Q: What does r²SCAN give for TiSn2O4 in P4_2/mbc?
A: The lattice parameter along the a axis is 8.534 Å, the c-axis length is 5.922 Å, the mass per unit volume is 5.378 g/cm³ and the average distance from each atom to its closest neighbor is 2.010 Å.
Experimentally, it has a = 8.492, c = 5.923 Å (X-ray diffraction).

Q: What does HSE give for AlTlZnSe3Te in P1 (-1.5% (001) biaxial strain)?
A: The lattice parameter along the a axis is 5.631 Å, the lattice parameter b is 5.656 Å, the c-axis length is 7.145 Å, the mass per unit volume is 5.684 g/cm³, the average distance from each atom to its closest neighbor is 2.485 Å and the shortest Se–X distance (X in the first shell) is 2.400 Å.

Task: estimate the r²SCAN result for yavapaiite-type HfBaP2O8 (-0.75% [001] uniaxial strain).
Answer: lattice parameter along the a axis 8.567 Å, lattice parameter b 5.322 Å, c-axis length 7.832 Å, mass per unit volume 4.712 g/cm³, average distance from each atom to its closest neighbor 1.678 Å and shortest P–X distance (X in the first shell) 1.509 Å

Task: estimate the r²SCAN result for Heusler Co2FeGe in Fm-3m (+1.6% [111] uniaxial strain).
Answer: lattice parameter along the a axis 5.719 Å, mass per unit volume 8.748 g/cm³, average distance from each atom to its closest neighbor 2.466 Å, shortest Ge–X distance (X in the first shell) 2.465 Å, distance from germanium to the furthest atom in its first coordination sphere 2.510 Å and average transverse strain -0.376 %
As measured, unstrained Co2FeGe (Fm-3m) has a = 5.738 Å.